DFT results

- ordered Ni3Ga0.5Al0.5 (P4/mmm, #123), +1% biaxial strain in the (001) plane: PET-OMat-S (machine-learned potential) volume 11 Å³/atom
- Sr2ZrTiO6 (I4/m), +1% uniaxial strain along [001]: GGA-PBEsol volume 13 Å³/atom
- AgNaO (P4/mmm, #123): DFT-LDA calculated band gap 0.0 eV
- CdSn2ZnO4 (P4mm): DFT-LDA mean electron mass 0.46 m_e
- ReZrS3Te (P3m1, #156), on the lattice of MoReS3Te: PBE+D3(BJ) mean distance to the nearest neighbour 2.514 Å, mean distance from the Zr site to its 6 nearest neighbours 2.714 Å
- Ag3Sb (P-6m2, #187), +1% biaxial strain in the (0001) plane: LAK (remark: doubtful) density of states within about 0.2 eV of the Fermi level 0.320 states/eV per atom, mean Fermi velocity 10.42 10⁵ m/s
- hocartite (SnFeAg2S4): GGA-PBE volume 24 Å³/atom; vs measured: volume = 22.57 Å³/atom (diffraction)
- Al2YScO6 (R3, #146): MACE-MPA-0 (machine-learned potential) shear modulus (Hill average) 80.70 GPa, Young's modulus (Hill average) 210.2 GPa, elastic constant C11 314.2 GPa, elastic constant C12 148.8 GPa, elastic constant C13 96.05 GPa, elastic constant C33 294.5 GPa
- InGaO3 (R3c), +3% uniaxial strain along [0001]: r2SCAN meta-GGA mean electron mass 0.21 m_e
- Ta2LiKO6 (C2, #5), +1% biaxial strain in the (010) plane: PBE0@PBE calculated smallest direct gap 6.981 eV
- MnI2, isolated sheet: GGA-PBE electron affinity 4.1 eV
- TaSF2 (P4/mmm, #123), -1% biaxial strain in the (001) plane: GGA-PBEsol density of states within about 0.2 eV of the Fermi level 0.423 states/eV per atom, mean Fermi velocity 5.383 10⁵ m/s, energy relative to the unstrained cell 3.938 meV/atom, mean in-plane stress, positive in tension -3.148 GPa
- SnCdI4, isolated sheet: SCAN ionization energy 6.1 eV
- CrNbO4 (Pmn21): HSEsol net moment 0.5 μB/atom
- ZrWO5 (Pmm2), at 20 GPa: GGA-PBE mean electron mass 0.61 m_e
- InLa (Pm-3m), on the lattice of ThLa: GGA-PBEsol (remark: without LO-TO splitting) top optical phonon 88 cm-1
- Ga2AlB2N5 (Imm2), -3.6% biaxial strain in the (001) plane, other dimensions held: r2SCAN meta-GGA calculated smallest direct gap 3.556 eV
- rhombohedral LaOF (R-3m): GGA-PBE shear modulus (Hill average) 49.36 GPa, Young's modulus (Hill average) 128.3 GPa, elastic constant C11 176.2 GPa, elastic constant C12 77.49 GPa, elastic constant C13 74.32 GPa
- alpha-HfNBr: PBE+D3(BJ) lowest optical phonon at the zone centre (negative if imaginary) 57.27 cm⁻¹, mean electronic relative permittivity 5.412
- wurtzite BeSe (P63mc): GGA-PBEsol shear modulus (Hill average) 52.83 GPa, Young's modulus (Hill average) 129.7 GPa, elastic constant C11 155.4 GPa, elastic constant C12 47.43 GPa, elastic constant C13 31.73 GPa
- Mo3TiS8 (P-6m2, #187), -1% biaxial strain in the (0001) plane: GFN1-xTB (tight binding) (remark: doubtful: it relaxed to a cell whose proportions differ from the given one's by over 8%) volume 17 Å³/atom
- PtCoGeSi (Pm, #6): MACE-MPA-0 (machine-learned potential) bulk modulus 172 GPa
- InBiSeTe2, isolated sheet: r2SCAN meta-GGA electron affinity 4.9 eV
- SnBaCO (P3m1, #156), on the lattice of PbSnCO: rev-vdW-DF2 mean electron mass 0.11 m_e